PBEsol gives BaCaHf2O6 (space group P4/mmm) (at 10 GPa) a volume of 13.1 Å³/atom.
PET-OMat-S (machine-learned potential) gives TaSi$_{5}$C$_{6}$ (space group P3m1, trigonal) (remark: without LO-TO splitting) a top optical phonon of 868 cm-1.
MACE-MPA-0 (machine-learned potential) predicts that Sr2TiSnO6 (space group P4/mmm) (P4/mmm order with 67% unlike pairs) has an energy relative to the Fm-3m order of 17.29 meV/atom.
PBEsol predicts that Heusler Rh$_{2}$CuSn has a volume of 14.6 Å³/atom. In the lab, Rh2CuSn (Fm-3m) shows a volume of 14.51 Å³/atom (diffraction).